Calculated properties

At the DFT (LDA) level, wurtzite gallium(III) arsenide shows an average volume per atom of 22.2 Å³/atom. Experiment gives GaAs (F-43m) a volume of 22.59 Å³/atom (diffraction).
At the PET-OMat-S (machine-learned potential) level, tetragonal KMnAs (No. 129) shows an average volume per atom of 26.4 Å³/atom.
According to r2SCAN+rVV10, trigonal ordered Sn1.5Si0.5C (No. 156) ((0001)-plane biaxial strain: -1.2%) has an average volume per atom of 18.3 Å³/atom.
According to EAM (force field), CoPdNi2 (C2/m) (-1% uniaxial strain along [100]) has an average volume per atom of 12.1 Å³/atom.